Calculated properties

Crystal & Symmetry & Functional & V/N [A^3/atom] & experiment \\
\hline
CdHg₂ & I4/mmm, No. 139 & r2SCAN & 23.8 & - \\
ScCuCs₂Cl₆ & Fm3̄m, No. 225 & r²SCAN+rVV10 & 25.7 & - \\
Au₂Sc & I4/mmm, No. 139 & PBE & 18.7 & - \\
MgPdSn & P63mc & r2SCAN & 19.6 & - \\
Fe₂ThSi₂ & I4/mmm, No. 139 & r2SCAN & 16.4 & - \\
PbInPSe & P3m1, No. 156 & rev-vdW-DF2 & 28.2 & - \\
CaMg5P4 & P-3m1 & HSE06 & 20.4 & - \\
CuYSi & P6̄m2, No. 187 & r2SCAN & 18.8 & CuYSi (P63/mmc): volume = 18.49 Å³/atom (diffraction) \\
Sc4CS3 & Cmmm & r2SCAN & 16.6 & - \\
Zr₂CS₂ & P3̄m1, No. 164 & r2SCAN & 19.2 & - \\
Hf₂NaS₄ & P2/m, No. 10 & r²SCAN+rVV10 & 21.7 & - \\
Al₃CdPd₄ & Im3̄m, No. 229 & PBEsol & 14.8 & - \\
GaSrAsO & R3m, No. 160 & r2SCAN & 21.0 & - \\
beta-BiKS₂ & - & r2SCAN & 27.3 & volume = 27.18 Å³/atom (293 K, diffraction) \\
GaCuS₂ & P2₁/m, No. 11 & r²SCAN+rVV10 & 19.6 & GaCuS2 (I-42d): volume = 18.75 Å³/atom (diffraction) \\
Li₂CN₂ & I4/mmm, No. 139 & r²SCAN+rVV10 & 11.5 & volume = 11.78 Å³/atom (diffraction) \\
Pd₄KP & P4/mmm, No. 123 & r2SCAN & 20.9 & - \\
rock-salt LaO & Fm3̄m, No. 225 & r2SCAN & 17.1 & - \\
SrBa & Fd3̄m, No. 227 & r2SCAN & 60.3 & - \\
PbCuAc & P6₃/mmc, No. 194 & PBEsol & 27.1 & - \\
Cu₂LiAs & Fm3̄m, No. 225 & PBEsol & 12.7 & - \\
KAlSi & Cmcm & r2SCAN & 29.2 & - \\
NO₂Cl & Cmcm, No. 63 & optB86b-vdW & 20.3 & - \\
Li₂As & Pnma, No. 62 & r2SCAN & 15.4 & - \\
NaAlSiO4 & P1 & r²SCAN+rVV10 & 13.4 & NaAlSiO4 (P32): volume = 13.44 Å³/atom (300 K, diffraction) \\
NbTe & Fm-3m & LDA & 21.8 & - \\
MgZn(SeCN)4 & P-1 & r2SCAN & 19.6 & - \\
LiPt2Cu & Pmm2 & PBEsol & 13.4 & - \\
Zn₂SiSe₄ & I4̄, No. 82 & r²SCAN+rVV10 & 22.8 & - \\
TaSeS & P3m1 & LDA & 19.0 & - \\
2H-MoTe2 & P63/mmc & optB86b-vdW & 25.3 & volume = 24.96 Å³/atom (diffraction) \\
CsRh2In9 & P6/mmm & r2SCAN & 25.2 & - \\